Simulation summary

With MACE-MPA-0 (machine-learned potential), we obtain for Gd2CuO4 (space group No. 139) ((001) in-plane biaxial strain of -1.5%) a volume of 12.8 Å³/atom. Experimentally, unstrained Gd2CuO4 (I4/mmm) has a volume of 12.85 Å³/atom (diffraction).

Calculations on RbZnFeF6 (space group Imma) with PBE+U yield a volume of 16.2 Å³/atom.

Calculations on TaNbAsP (space group No. 44) with optB86b-vdW yield a volume of 16.7 Å³/atom.

With PET-OMAD-S (machine-learned potential), we obtain for Sn (space group Ia-3) a volume of 31.3 Å³/atom. Experimentally, Sn (I41/amd) has a volume of 27.06 Å³/atom (298 K, diffraction).

With RPBE, we obtain for NiAl2 (space group No. 71) a volume of 13.8 Å³/atom.

With PET-OMat-S (machine-learned potential), we obtain for CoB (space group No. 63) (+2.4% axial strain in the [100] direction) a volume of 7.9 Å³/atom. Experiment gives unstrained CoB (Pnma) a volume of 7.86 Å³/atom (diffraction).

Calculations on Au2CuSn3 (space group No. 164) with r2SCAN yield a volume of 21.5 Å³/atom.

With r2SCAN, we obtain for NiTiO3 (space group R3c) (-1% biaxial strain in the (0001) plane) a volume of 9.9 Å³/atom. Experiment gives unstrained NiTiO3 (R-3) a volume of 10.11 Å³/atom (diffraction).

Calculations on Li2BiAsF12 (space group No. 2) ((001) in-plane biaxial strain of -0.8%) with SevenNet-l3i5 (machine-learned potential) yield a volume of 13.7 Å³/atom.

Calculations on In5P2AsBi2 (space group No. 8) with PBEsol yield a volume of 30.4 Å³/atom.

With PBEsol, we obtain for LaPt2GeSn (space group No. 25) (+1.5% axial strain in the [001] direction) a volume of 20.7 Å³/atom.

With PBE, we obtain for Ga4Al2N5P (space group No. 156) a volume of 12.6 Å³/atom.

Calculations on Cd2Zn2S3Se (space group No. 156) with PET-OMAD-S (machine-learned potential) yield a volume of 22.7 Å³/atom.

Calculations on PdNi3Sn4 (space group No. 6) ((100) in-plane biaxial strain of +1%) with PBEsol yield a volume of 17.1 Å³/atom.

With PBEsol, we obtain for BaSrTi2O6 (space group No. 225) a volume of 12.2 Å³/atom.

With PET-OMAD-S+D3(BJ) (machine-learned potential), we obtain for YSc4N5 (space group No. 71) ((001) in-plane biaxial strain of -1.6%) a volume of 11.2 Å³/atom.

With PET-OMAD-S (machine-learned potential), we obtain for MoN (space group No. 194) ((0001) in-plane biaxial strain of +1%) a volume of 9.9 Å³/atom. Measurements on unstrained MoN (P63mc) find a volume of 10.01 Å³/atom (diffraction).

With PET-OMAD-S (machine-learned potential), we obtain for In2AlNSb2 (space group No. 119) a volume of 25.2 Å³/atom.

With MACE-MPA-0 (machine-learned potential), we obtain for Ni3Ag3Sn2 (space group No. 160) (pressurized to 20 GPa) a volume of 14.2 Å³/atom.

With r2SCAN, we obtain for LaY5Al2O12 (space group Cm) a volume of 13.4 Å³/atom.

With PBE, we obtain for CsRbNaScF6 (space group F-43m) a volume of 17.5 Å³/atom.

Calculations on CdHgS2 (space group No. 5) with PET-MAD-S 1.6 (machine-learned potential) yield a volume of 22.8 Å³/atom.

Calculations on beta-quartz SiO2 ((10-10) in-plane biaxial strain of +1%) with PBEsol yield a volume of 14.0 Å³/atom. Experimentally, unstrained SiO2 (P6222) has a volume of 13.23 Å³/atom (diffraction).

Calculations on LaBiAl2O6 (space group No. 132) ((001) in-plane biaxial strain of -1%) with r2SCAN yield a volume of 10.7 Å³/atom.